Computed values

Al1 Ba1 O6 Sr1 Ta1 in #216 / B3LYP / calculated band gap 5.47 eV
PdAuCuSn2 in P3m1 / PET-OMat-S (machine-learned potential) / lowest optical phonon at the zone centre (negative if imaginary) 35.59 cm⁻¹
MgZnO2 in R-3m, +1.6% uniaxial strain along [0001] / LDA / energy relative to the unstrained cell 2.214 meV/atom / uniaxial stress, positive in tension 4.840 GPa
zinc-blende gallium bismuthide / PET-MAD-S 1.6 (machine-learned potential) / volume 32.1 Å³/atom
B1 Ga2 In1 P1 Sb3 in #8, +2% (010) biaxial strain / r2SCAN+D3(BJ)-ATM / volume 25.6 Å³/atom
Ni3 Ta1 in #69 / r²SCAN / density of states within about 0.4 eV of the Fermi level 0.416 states/eV per atom / shear modulus (Hill average) 103.7 GPa / Young's modulus (Hill average) 272.1 GPa / Poisson's ratio (Hill average) 0.312 / longitudinal speed of sound in a polycrystal 5.553 km/s / transverse speed of sound in a polycrystal 2.901 km/s
wurtzite cadmium sulfide, uniaxially strained by +2% along [0001] / AM05 (remark: without LO-TO splitting) / top optical phonon 287 cm-1; vs experimental value: CdS (F-43m): highest zone-centre phonon = 246 cm⁻¹ (film, 4.1 nm, 100 K, in situ resonant Raman)
tetragonal perovskite strontium hafnate, -1.5% (110) biaxial strain / HSE06+BSE / binding energy of the lowest direct exciton 0.536 eV / refractive index at 589 nm with excitons 2.132